(1 0 0) Cu2AlBS4 surface (I-4, no. 82), 7.6-Å-thick slab
functional: hybrid DFT (HSE06)
computed smallest direct gap: 2.285 eV

(0 1 0) CaMg2S3 surface (Immm, no. 71), 5.4-Å-thick slab
functional: HISS
computed smallest direct gap: 4.667 eV

(0 0 1) ScBiO4 surface (P2/c, no. 13), 8.0-Å-thick slab
functional: HISS
computed smallest direct gap: 2.940 eV

bismuth(III) sulfide (Bi2S3) (R-3c, no. 167)
functional: HSE12
computed smallest direct gap: 2.251 eV
experiment: Bi2S3 (Pnma): smallest direct gap = 1.7 eV (electrodeposited film)

Fr2PdBr6 (Fm-3m, no. 225)
functional: DFT (PBEsol)
computed smallest direct gap: 0.749 eV

BaTlAs (P3m1), (11-20) surface, 6.9 Å film
functional: HISS+SOC
computed smallest direct gap: 1.145 eV

Ir2O2F3 (C2/c), (001) surface, 5.4 Å film
functional: hybrid DFT (HSE06)
remark: doubtful
computed smallest direct gap: 0.347 eV

(1 0 0) ordered Cd0.8Hg0.2Te surface (I-4m2, no. 119), 9.2-Å-thick slab
functional: hybrid DFT (HSE06)
computed smallest direct gap: 1.889 eV
experiment: bulk Cd0.8Hg0.2Te (alloy, F-43m): band gap = 1.05 eV (300 K, optical transmission)